Simulation summary

Crystal & Symmetry & Case & Method & Remark & Result & experimental value \\
\hline
NiZn$_{5}$O$_{6}$ & C2/m & sheared by +3% between the [100] and [010] axes & DFT-HSE06 & without LO-TO splitting & highest-frequency Γ mode without LO–TO splitting 543 1/cm & - \\
Mg2CdZnTe4 & Amm2 & - & DFT-r2SCAN & - & m$_{e}$* 0.17 mₑ & - \\
K2HgSnSSe3 & Cm & - & DFT-r2SCAN & doubtful & mean electronic dielectric constant ε$_{∞}$ 5.234; directionally averaged long-wavelength refractive index 2.288 & - \\
HgAu$_{2}$SiSSe$_{3}$ & Cm & - & WC & doubtful: it relaxed to a cell whose proportions differ from the given one's by over 8% & V/N 22.8 Å3/atom & - \\
SrScAg2 & P4/mmm & - & HSEsol & - & calculated band-gap energy 0.00 eV & - \\
Mg2SeTe & P3m1 & at 3 GPa & DFT-r2SCAN & - & unit-cell edge length a 4.302 Å; cell parameter along the c axis 6.986 Å; crystallographic density D$_{x}$ 3.784 g/cm3; mean NN distance 2.579 Å; shortest Se–neighbor distance in the first coordination shell 2.525 Å; first-shell Se bond distance (max.) 2.573 Å & - \\
strontium nitride chloride & P6$_{3}$/mmc & keeping the Ca$_{2}$NCl lattice & DFT-HSE06 & - & calculated direct band gap 2.657 eV & - \\
Ga$_{2}$In$_{2}$S$_{3}$Se & P3m1 & - & HSE06+D3 & - & calculated direct band gap 1.918 eV & - \\
Cs$_{3}$TeO$_{4}$F & P$\bar{4}$3m & (111) in-plane biaxial strain of +1.5% & HSE06+BSE & - & binding energy of the first direct exciton 2.691 eV; photon energy of the first optically allowed exciton resonance 3.468 eV & - \\
Sn$_{4}$PtIr & P4/mmm & (001) in-plane biaxial strain of -1.6% & SG4 & - & V/N 21.3 Å3/atom & - \\
Ca$_{2}$Sr$_{2}$As$_{2}$S & I4/mmm & - & DFT-r2SCAN & - & formation energy -1.53 eV atom⁻¹ & - \\
TaZrWMo & P4mm & - & DFT-PBEsol & - & elastic stiffness constant C$_{13}$ 149.1 GPa; elastic stiffness constant C$_{33}$ 287.4 GPa; elastic stiffness constant C$_{44}$ 40.54 GPa; polarization-averaged intraband plasma energy 7.490 eV; ab-plane unscreened plasma frequency 7.566 eV; Drude ħω_p (c-axis component) 7.337 eV & - \\
Sn$_{2}$Al$_{2}$Se$_{3}$S & Fmm2 & - & DFT (LDA) & - & D(E) averaged from about 0.2 eV below to about 0.2 eV above E$_{F}$ 0.266 states/eV per atom & - \\
PbPdYLi & F$\bar{4}$3m & keeping the LiYPdSn lattice & GW (G0W0@r2SCAN) & - & calculated direct band gap 1.057 eV & - \\
indium & I4/mmm & - & DFT-PBEsol & - & V/N 25.5 Å3/atom & volume = 26.14 Å³/atom (diffraction) \\
ZnIr$_{3}$ & Pmmm & - & DFT-r2SCAN & - & crystallographic density D$_{x}$ 19.00 g/cm3; mean NN distance 2.700 Å; unit-cell edge length a 2.736 Å; b-axis length 3.789 Å; cell parameter along the c axis 5.412 Å; ⟨d$_{NN}$⟩ (Ir site, 12-fold coordination) 2.707 Å & - \\